Within LDA, Si2CGe (P-4m2) ((001) biaxial strain, ε = +1%) is found to have a density of electronic states g(E) within roughly 0.2 eV on either side of the Fermi level of 0.176 states/eV per atom, a strain-induced change in total energy of 1.969 meV/atom and a mean in-plane stress (negative in compression) of 1.943 GPa.
Within r²SCAN+rVV10, Cr3PbP (P-42_1m) (fixed Cr3SnP cell) (remark: doubtful) is found to have a total magnetic moment per atom of 0.16 μB per atom.
WMoS4 (Pmma) (fixed WMoSe4 cell) was studied in rev-vdW-DF2, where its conduction-band effective mass equals 0.52 mₑ.
Ru9Pt (P-6m2) (under an applied pressure of 1.5 GPa) was studied in r2SCAN, where its calculated E_g equals 0.00 eV.
Within LAK, Ge8SSe7 (Pm) (+3% biaxial strain in the (001) plane) is found to have a conduction-band effective mass of 0.28 mₑ.
LuGaO3 (P6_3/mmc) was studied in PBE, where its volume per atom equals 12.4 A^3/atom.
Within rVV10, ScGe2SbTe5 (P3m1) is found to have a volume per atom of 30.5 A^3/atom.
Within RPBE, Ta5TiN3 (Cm) is found to have a density of electronic states g(E) within roughly 0.2 eV on either side of the Fermi level of 0.312 states/eV per atom.
Within PBE, AuSn8Sb (C222) is found to have a longest Au bond length in the first coordination shell of 2.937 Å.
SrPd2Ga2 (I4/mmm) was studied in LDA (remark: doubtful: it relaxed to a cell whose proportions differ from the given one's by over 8%), where its volume per atom equals 18.8 A^3/atom.
Ge5SiN8 (R-3m) was studied in PBEsol+D3 (remark: doubtful: it includes the strain energy of another functional's geometry), where its E_f equals -0.36 eV atom⁻¹.
Ga2PAs (Pmn2_1) was studied in LDA (remark: doubtful), where its conduction-band effective mass equals 0.07 mₑ.
Within PBEsol, defect chalcopyrite zinc indium telluride (under an applied pressure of 6 GPa) is found to have a volume per atom of 28.5 A^3/atom.
Within PBE+D2, InPO3 (R3m) is found to have a calculated minimum direct band gap of 1.153 eV.
MoTaS4 (P-6m2) was studied in PBE, where its density of electronic states g(E) within roughly 0.2 eV on either side of the Fermi level equals 0.389 states/eV per atom.
B2 NbRu was studied in optB86b-vdW, where its volume per atom equals 15.8 A^3/atom. When NbRu (Pm-3m) is measured, the volume is 16.14 Å³/atom (diffraction).